HSE06 predicts that Ag2MgGeTe4 (space group I-42m) has a calculated minimum direct energy gap of 0.81 eV and a calculated SOC-corrected band gap of 0.57 eV.

HSE06 gives AgOF (space group No. 71) a calculated minimum direct energy gap of 1.67 eV and a calculated SOC-corrected band gap of 1.63 eV.

As measured, CuGaTe2 (I-42d) has a band gap of 1.24 eV (chalcopyrite) and a density of 5.99 g/cm³ (chalcopyrite). HSEsol predicts that chalcopyrite CuGaTe2 (space group I-42d) has a calculated minimum direct energy gap of 1.40 eV, a calculated SOC-corrected band gap of 1.15 eV, a crystallographic density D_x of 6.05 g cm⁻³ and an E_compound − E_competing phases of -71 meV atom⁻¹.

HSE06 gives lithium hafnium sulfide (Li4Hf3S8) (space group No. 166) a calculated minimum direct energy gap of 2.13 eV.

r2SCAN predicts that magnesium niobium oxide (Mg3Nb6O11) (space group No. 164) has a calculated minimum direct energy gap of 1.00 eV.

r2SCANh gives InMg2SbN4 (space group No. 31) a calculated minimum direct energy gap of 2.22 eV, a crystallographic density D_x of 5.13 g cm⁻³ and an E_compound − E_competing phases of 17 meV atom⁻¹.

HSE06 gives In2Si2O7 (space group No. 227) a calculated minimum direct energy gap of 4.22 eV.

HSE06 predicts that N2O4 (space group No. 14) has a calculated minimum direct energy gap of 4.28 eV.

HSE06 predicts that monoclinic ScBiO3 has a calculated minimum direct energy gap of 4.05 eV.

Experiment gives TaBiO4 (P-1) a band gap of 2.77 eV (powder, UV-visible diffuse reflectance) and a band gap of 3.06 eV (powder, UV-vis diffuse reflectance). HSE06 gives triclinic TaBiO4 a calculated minimum direct energy gap of 4.20 eV and a calculated SOC-corrected band gap of 3.80 eV.

HSE06 gives Al2CS (space group No. 166) a calculated minimum direct energy gap of 3.97 eV.

HSE06 predicts that CdCu2GeTe2Se2 (space group No. 42) has a calculated minimum direct energy gap of 0.61 eV and a calculated SOC-corrected band gap of 0.49 eV.

HSE06 predicts that strontium gallium nitride (Sr3Ga2N4) (space group No. 52) has a calculated minimum direct energy gap of 2.76 eV and a calculated SOC-corrected band gap of 2.76 eV.

HSE06 gives Ca4LaO10B3 (space group No. 8) a calculated minimum direct energy gap of 6.06 eV.

As measured, TiNa2GeO5 (P4/nmm) has a density of 3.56 g/cm³ (single crystal, X-ray density, X-ray diffraction). HSE06 gives natisite-type TiNa2GeO5 a calculated minimum direct energy gap of 5.56 eV, a crystallographic density D_x of 3.59 g cm⁻³ and an E_compound − E_competing phases of -19 meV atom⁻¹.

Experimentally, CaF2 (Fm-3m) has a smallest direct gap of 12.1 eV (far-UV reflectance). HSE06 predicts that fluorite CaF2 has a calculated minimum direct energy gap of 9.80 eV.

r2SCANh gives yttrium cobalt oxide (Y3CoO6) (space group No. 36) a calculated minimum direct energy gap of 2.52 eV, a crystallographic density D_x of 5.31 g cm⁻³ and an E_compound − E_competing phases of 24 meV atom⁻¹.

HSE06 gives AgLaOS (space group No. 129) a calculated minimum direct energy gap of 2.41 eV.

HSE06 predicts that scandium indium sulfide (ScInS3) (space group No. 156) has a calculated minimum direct energy gap of 2.38 eV and a calculated SOC-corrected band gap of 2.35 eV.

HSE06 predicts that ZnCu2SiTe2S2 (space group No. 5) has a calculated minimum direct energy gap of 1.83 eV and a calculated SOC-corrected band gap of 1.71 eV.

HSE06 gives ZnCuAgGeTe4 (space group No. 82) a calculated minimum direct energy gap of 0.95 eV.

Experiment gives ZrW2O8 (P213) a band gap of 4.0 eV. HSE06 gives ZrW2O8 (space group P-3m1) a calculated minimum direct energy gap of 5.01 eV.

HSE06 predicts that stannite HgCu2GeTe4 (space group No. 121) has a calculated minimum direct energy gap of 0.37 eV.

HSE06 predicts that calcium bismuth tantalum oxide (CaBiTaO5) (space group No. 14) has a calculated minimum direct energy gap of 3.98 eV, a calculated SOC-corrected band gap of 3.10 eV, a crystallographic density D_x of 7.83 g cm⁻³ and an E_compound − E_competing phases of 50 meV atom⁻¹.